Calculated properties

When Ta (space group Im-3m) is calculated with r²SCAN, the volume is 18.0 Å³/atom. When it is measured, the volume is 18.06 Å³/atom (diffraction).
When KCuC2 (space group P4/mmm) is calculated with r²SCAN, the mean electron effective mass is 0.53 m_e.
We ran r²SCAN on Co3PtNi4 (space group P4/mmm) and found that its volume is 11.4 Å³/atom.
We ran MACE-MPA-0 (machine-learned potential) on AgCd2GaS4 (space group Pmn21) ((001) plane strained biaxially by -1.5%) and found that its energy relative to the unstrained cell is 3.154 meV/atom and its mean in-plane stress, positive in tension is -1.400 GPa.